Simulation summary

| Crystal | Space group | Theory | Fractional change in magnetic moment per fractional change in volume | Bulk modulus [GPa] | experiment |
|---|---|---|---|---|---|
| cubic Bi5S8 | F-43m | r2SCAN+rVV10 | 0.43 | 36.5 | - |
| tetragonal CuMnNi2 | P4/mmm | r2SCAN meta-GGA | 0.54 | 174 | - |
| EuRhGe3 | I4mm | r2SCAN meta-GGA | 0.05 | 95.8 | bulk modulus 73 GPa (powder, synchrotron XRD in helium) |
| tetragonal Ir2MnRu | P4/mmm | r2SCAN meta-GGA | 1.87 | 263 | - |
| rhombohedral B4CaO12Sc3 | R32 | r2SCAN meta-GGA | 0.19 | 134 | - |
| tetragonal Cr3IrV4 | P4/mmm | r2SCAN meta-GGA | 4.64 | 164 | - |
| tetragonal Fe2Pt9V | P4/mmm | r2SCAN meta-GGA | 0.41 | 252 | - |
| tetragonal GaHfNi6 | P4/mmm | r2SCAN meta-GGA | 1.61 | 201 | - |
| cubic MgMnRh2 | Fm-3m | r2SCAN meta-GGA | 0.56 | 152 | - |
| orthorhombic CoIrO8Sc2 | Cmmm | r2SCAN+U | 0.55 | 174 | - |
| Mn2NiPd6 | Fmmm | r2SCAN meta-GGA | 0.44 | 160 | - |
| monoclinic FeSi2Y2 | C2/m | r2SCAN meta-GGA | 1.01 | 92.2 | - |